Simulation summary

Sc3Fe2Co7 (space group R-3m), osmium-for-iron substitution (Os_Fe), 1 out of 6; MACE-MPA-0 (machine-learned potential); substitution energy E_sub 0.4 eV
Sc2Te3 (space group R-3c); PBEsol; average volume per atom 29 A^3/atom [experiment: Sc2Te3 (Fddd): volume = 29.41 Å³/atom (298 K, diffraction)]
ordered In0.5Ga0.5As0.25Sb0.75 (space group P3m1), (11-20)-oriented surface, 6.6 Å thin film; HSE06 (remark: doubtful: it includes the strain energy of another functional's geometry); γ_surf 0.4 J m-2
K3NiO2 (space group P41212), neutral H interstitial, 24-atom cell, from the pure elements; r2SCAN; formation enthalpy 0.2 eV